DFT results

According to RPBE, zirconium sulfocarbide MAX phase (compare: mixture) has a V<sub>RPBE</sub> of 15.77 Å3/atom and a RPBE formation energy of -1.306 eV/atom. Experimentally, it has a volume of 15.12 Å³/atom (diffraction).